Within PBEsol, cubic AuZnGe (#216) is found to have a logarithmic mean energy of the phonons that couple of 7.7 meV, a London penetration depth without defects of 36 nm, a coherence length without defects of 924 nm, a spread of the superconducting gap over the Fermi surface of 17 % and a product of λ and the phonons' mean square energy of 89 meV².

W2TcSbSe5 (Cm) was studied in optB86b-vdW, where its density equals 8.58 g/cm³.

monoclinic LaOBr$_2$ (#12) was studied in r2SCAN+rVV10, where its calculated Kane energy of the transition across the least direct gap equals 0.00 eV.

Within r2SCAN, TbCd3 (P63/mmc) is found to have a density of 8.88 g/cm³, an energy above competing phases of -21 meV/atom and a states at Fermi level of 0.47 per eV per atom.

Within r2SCAN+rVV10, orthorhombic BaAuTeF (#67) is found to have an energy of formation of -2.1 eV per atom.

Within r2SCAN+rVV10, averaged at 300 K, monoclinic RbICl$_4$ (#15) is found to have a mean hole mass of 3.45 mₑ.

Within HSE06, Cs4BaAs2 (P42/mcm) is found to have a calculated least direct gap of 1.09 eV.

Within HSE06, trigonal In$_3$SbSe$_2$ (#156) is found to have a calculated band gap of 0.0 eV.

Within PBEsol, harmonic, tetragonal KLi$_2$BN$_2$ (#139) is found to have a lowest optical phonon at Γ (negative if imaginary) by PBEsol of 95 cm⁻¹, a highest phonon at Γ without the LO shift by PBEsol of 1681 cm⁻¹, a lowest phonon among the waves that double the cell (negative if imaginary) by PBEsol of 76 cm⁻¹, a most imaginary phonon (negative, or 0 if there is none) by PBEsol of 0 cm⁻¹, a top of the phonon spectrum by PBEsol of 1771 cm⁻¹ and a mean phonon frequency by PBEsol of 435 cm⁻¹.

monoclinic WO$_3$ (tungstia) (#6) was studied in r2SCAN+U, where its net moment equals 0.0 μB per atom.

Within r2SCAN, NaSrHg2 (Amm2) is found to have a ratio of the second-greatest to the greatest of the three principal plasma energies of 0.71.

Within a learned potential, on a structure that the potential relaxed and DFT didn't, hexagonal BaSn$_4$ (#191) is found to have a volume by a learned potential, on a structure that it relaxed and DFT didn't of 29.94 Å³ per atom, a formation energy by a learned potential, on a structure that it relaxed and DFT didn't of -0.382 eV per atom and an energy above rivals by a learned potential, on a structure that it relaxed and DFT didn't of 43 meV per atom.

Measurements on Na2CdSn (P63/mmc) find a volume of 27.25 Å³/atom (diffraction). hexagonal Na$_2$CdSn (#194) was studied in r2SCAN+rVV10, where its volume equals 27 Å³ per atom.

Within r2SCAN, defect chalcopyrite mercury selenogallate (#82) is found to have an electronic permittivity of 7.62.

Cu2BeSiO4 (C222) was studied in r2SCAN, where its net moment equals 0.0 μB per atom.

trigonal LiMgPt$_3$Zn (#156) was studied in r2SCAN, where its energy above competing phases equals 18 meV/atom.

Within HSE06, orthorhombic ZnSnS$_2$ (#62) is found to have a calculated least direct gap of 2.69 eV and a calculated band gap with spin-orbit coupling of 2.21 eV.

Within r2SCAN+rVV10, cubic Hg$_3$Te$_2$Cl$_2$ (#199) is found to have a net moment of 0.0 μB per atom.

tetragonal MgCuGe (#129) was studied in r2SCAN, where its width of the clear window above the lowest plasmon equals 0.00 eV, its width of the hyperbolic range of photon energy equals 0.00 eV, its chroma C* equals 29, its lightness L* equals 65, its redness a* equals 29 and its yellowness b* equals -6.

Cu15Si4-type Li$_{15}$Ge$_4$ was studied in r2SCAN, where its volume equals 16 Å³ per atom.

orthorhombic ThMn$_3$Al$_2$ (#65) was studied in r2SCAN, where its volume equals 18 Å³ per atom.

orthorhombic MgGeO$_3$ (magnesium metagermanate) (#51) was studied in r2SCAN, where its net moment equals 0.0 μB per atom.

triclinic YBr$_3$(ClO$_2$)$_2$ (#2) was studied in r2SCAN+rVV10, where its volume equals 20 Å³ per atom.

Within r2SCAN, LiHfAuZn (F-43m) is found to have a volume of 16 Å³ per atom.

tetragonal Hg$_2$GeSe$_4$ (#82) was studied in r2SCAN+rVV10, where its lowest optical vibration equals 35 cm⁻¹ and its highest vibration at Γ, with the longitudinal shift equals 290 cm⁻¹.

Within HSE06, trigonal Ba$_2$H$_3$Cl (#164) is found to have a calculated least direct gap of 3.53 eV.

InSb (indium monoantimonide) was studied in r2SCAN+rVV10, where its net moment equals 0.0 μB per atom.

Within r2SCAN+rVV10, at 0 K, by one route, monoclinic CsLaSnSe$_4$ (#4) is found to have a spontaneous polarisation of 9.5 μC/cm².

Within r2SCAN with spin-orbit coupling, Na3TeF (Pm-3m) is found to have a spin splitting at the valence edge in r2SCAN of 0.000 meV, a Rashba coefficient of the valence edge in r2SCAN of 0.00 eV Å, a spin splitting at the conduction edge in r2SCAN of 0.000 meV, a Rashba coefficient of the conduction edge in r2SCAN of 0.00 eV Å and a valley splitting of the valence edge in r2SCAN of 0.000 meV.

trigonal Ra$_2$IF$_3$ (#164) was studied in HSE06, where its calculated least direct gap equals 5.55 eV.

orthorhombic K$_2$PtAs$_2$ (#63) was studied in r2SCAN+rVV10 (remark: without LO-TO splitting), where its top optical phonon equals 299 cm⁻¹.

Within r2SCAN+rVV10, trigonal Mg$_5$TaO$_3$N$_3$ (#157) is found to have an energy of formation of -2.1 eV per atom.